{"compound": "orthorhombic NiWO(PO4)2", "space_group": "Pnma", "method": "r2SCAN+U", "remark": "the magnetic order is undecided", "largest atomic moment [μB]": 1.71, "magnetisation [T]": 0.14, "lead of parallel spins over the best other order [meV per magnetic atom]": 0.0}
{"compound": "orthorhombic manganese(IV) oxide", "space_group": "Pbcn", "method": "HSE06", "largest atomic moment [μB]": 2.52, "magnetisation [T]": 0.00, "lead of parallel spins over the best other order [meV per magnetic atom]": -16, "measured": "MnO2 (rutile, P42/mnm): ordered moment = 2.34 μB (for Mn, neutron scattering)"}
{"compound": "cubic PaFe4P12", "space_group": "Im-3", "method": "r2SCAN", "largest atomic moment [μB]": 0.77, "magnetisation [T]": 0.05, "lead of parallel spins over the best other order [meV per magnetic atom]": 5}
{"compound": "orthorhombic Fe2Ni3Al", "space_group": "Cmmm", "method": "r2SCAN", "largest atomic moment [μB]": 2.87, "magnetisation [T]": 1.18, "size of the spin polarisation at Fermi level [%]": 46, "lead of parallel spins over the best other order [meV per magnetic atom]": 30}